Calculated properties

Ba<sub>2</sub>MnAlAsO<sub>3</sub> (P4/nmm) by r2SCAN meta-GGA -> net magnetic moment 0.00 μB per atom
CsAlTe2 (C2/c) by HSE06 hybrid DFT -> calculated band gap 2.78 eV
Ba<sub>4</sub>NiSbO<sub>8</sub> (Cmmm) by a test of r2SCAN+U's magnetic order (no splitting calculated) -> mean altermagnetic splitting in HSE06 0.000 eV
Ca<sub>3</sub>La<sub>2</sub>Tl<sub>3</sub> (P6<sub>3</sub>/mcm) by DFT (PBE) -> net magnetic moment 0.00 μB per atom
YPt<sub>2</sub>Ga<sub>2</sub> (I4/mmm) by r2SCAN meta-GGA -> density 11.42 g/cm³, cohesive energy 5.20 eV/atom, states at Fermi level 0.44 per eV per atom
BaSrZr2O6 (Cmcm) by r2SCAN meta-GGA -> density 5.80 g/cm³, energy above competing phases 14 meV/atom, cohesive energy 6.81 eV/atom
NiGe2 (Fm-3m) by r2SCAN meta-GGA -> shear modulus 36 GPa, Young's modulus 99 GPa
OsZn5 (P63/mmc) by r2SCAN meta-GGA -> net magnetic moment 0.00 μB per atom
KNaO (P4/nmm) by HSE06 hybrid DFT -> calculated band gap 3.95 eV
K<sub>2</sub>Mg(CO<sub>3</sub>)<sub>2</sub> (potassium magnesium carbonate) (R-3m) by r2SCAN meta-GGA -> volume 12.0 Å³ per atom
CuP<sub>2</sub> (copper diphosphide) (P2<sub>1</sub>/c) by HSE06 hybrid DFT -> formation energy -0.19 eV per atom [experimental value: formation enthalpy = -121 kJ/mol (298.15 K)]
LiScGe<sub>2</sub>O<sub>6</sub> (Pmc2<sub>1</sub>) by r2SCAN meta-GGA -> net magnetic moment 0.00 μB per atom
BeN2 (P63/m) by HSE06 hybrid DFT -> calculated least direct gap 1.80 eV
Si<sub>2</sub>H<sub>3</sub>ClF<sub>4</sub> (R3m) by r2SCAN+D4 -> volume 18.7 Å³ per atom
Ba<sub>2</sub>BeH<sub>6</sub> (C2) by r2SCAN meta-GGA -> calculated band gap 3.08 eV
HfOTe (P4/nmm) by DFT (PBE) -> volume 21.6 Å³ per atom
TaV<sub>3</sub>Fe<sub>2</sub>B<sub>4</sub> (Amm2) by r2SCAN meta-GGA -> volume 9.9 Å³ per atom
TiZnSb (P4/nmm) by DFT (PBE) -> volume 19.6 Å³ per atom
CuVF7 (P-1) by r2SCAN+U -> net magnetic moment 0.00 μB per atom
GaAsH2 (P213) by r2SCAN meta-GGA -> density 3.68 g/cm³, energy above competing phases 166 meV/atom, cohesive energy 2.66 eV/atom
TiNbS<sub>2</sub> (P-3m1) by DFT (PBE) -> density 5.59 g/cm³, energy above competing phases 37 meV/atom, cohesive energy 5.81 eV/atom, states at Fermi level 0.59 per eV per atom
GdAu (Cmcm) by r2SCAN meta-GGA -> net magnetic moment 0.00 μB per atom
Ni<sub>4</sub>CuAl<sub>3</sub> (Im-3m) by DFT (PBE) -> density 6.62 g/cm³, energy above competing phases 23 meV/atom, cohesive energy 4.61 eV/atom, states at Fermi level 0.56 per eV per atom
RbCaRu<sub>4</sub>SiP<sub>3</sub> (I4/mmm) by the learned potential PET-MAD, at its own relaxed structure and not DFT's -> volume, as a learned potential alone relaxes it 19.07 Å³ per atom, formation energy, as a learned potential alone relaxes it -0.840 eV per atom, energy above rivals, as a learned potential alone relaxes it -3 meV per atom
Bi<sub>2</sub>SeS<sub>2</sub> (Pnma) by r2SCAN+rVV10 -> density 7.00 g/cm³, energy above competing phases 13 meV/atom, cohesive energy 3.23 eV/atom
Li<sub>9</sub>Sn (I4<sub>1</sub>/a) by r2SCAN meta-GGA -> net magnetic moment 0.00 μB per atom
4H-Ba<sub>0.5</sub>Sr<sub>0.5</sub>MnO<sub>3</sub> by PBEsol+DMFT at 600 K, paramagnetic -> largest instantaneous local moment along one axis by DMFT 3.14 μB, paramagnet's largest lasting local moment along one axis by DMFT 2.9 μB, gap of the paramagnet by DMFT 1.8 eV
ScFe2Si2 (Pbcm), no spin by r2SCAN meta-GGA -> bulk modulus 189 GPa
CaRh2Si2 (I4/mmm) by r2SCAN meta-GGA -> formation energy -1.04 eV per atom
Ba<sub>2</sub>LaVO<sub>6</sub> (Cmc2<sub>1</sub>) by r2SCAN meta-GGA -> density 5.06 g/cm³, energy above competing phases 39 meV/atom, cohesive energy 6.18 eV/atom
KHSO4 (P21) by r2SCAN meta-GGA -> volume 13.8 Å³ per atom [experimental value: KHSO4 (Pbca): volume = 13.96 Å³/atom (294 K, diffraction)]
MnI<sub>2</sub> (manganese iodide) (Ibam) by r2SCAN+U+rVV10 -> volume 39.8 Å³ per atom